ordered Mg0.6Zn0.4Se (R-3m, No. 166) by DFT-HSE06 → formation energy -1.05 eV per atom
ordered GaP0.5As0.5 (P3m1, No. 156) by vdW-DF3-opt2 → theoretical smallest direct gap 0.743 eV [observed: GaP0.5As0.5 (alloy, F-43m): smallest direct gap = 2.04 eV (polycrystal, 1e+17 carriers per cm³, 300 K, electroreflectance)]
Al4CdAs4S (R3m, No. 160), under biaxial strain of -0.75% in the (0001) plane by DFT-r2SCAN → lattice constant a 3.998 Å, lattice constant c 49.87 Å, density 3.985 g/cm³, mean distance to the nearest neighbour 2.423 Å, shortest distance from Cd to its first shell of neighbours 2.570 Å, longest distance from Cd to its first shell of neighbours 2.581 Å
ordered MgS0.25Se0.75 (Pm-3m, No. 221), 3 GPa by DFT-r2SCAN → volume 18.9 Å³ per atom
RuInNaH6 (P312, No. 149) by DFT (LDA) → formation energy -0.21 eV per atom
MgGaTlSe2Te2 (C2) by DFT-r2SCAN → formation energy -0.62 eV per atom
VAgLiKTe4 (I-4, No. 82) by DFT-r2SCAN (remark: without LO-TO splitting) → highest zone-center phonon frequency 298 cm⁻¹
ordered Mg0.5Hg0.5S (C2/m, No. 12) by DFT-PBEsol → mean electron effective mass 0.43 electron masses
Hg3S2Te (R3m, No. 160) by Stillinger-Weber (force field) → lowest optical phonon at the zone centre (negative if imaginary) 37.23 cm⁻¹
ordered Hf0.5Ti0.5S2 (P-3m1, No. 164), under biaxial strain of +1.2% in the (0001) plane by SCAN+rVV10 → volume 21.3 Å³ per atom
GaPO4 (I-4, No. 82), uniaxial [110] strain of +1% by DFT-HSE06 → theoretical band gap 6.86 eV [observed: unstrained GaPO4 (P3121): band gap = 7.1 eV]
Ta2ZrC2 (Immm, No. 71) by r2SCAN+D3(BJ) → volume 13.8 Å³ per atom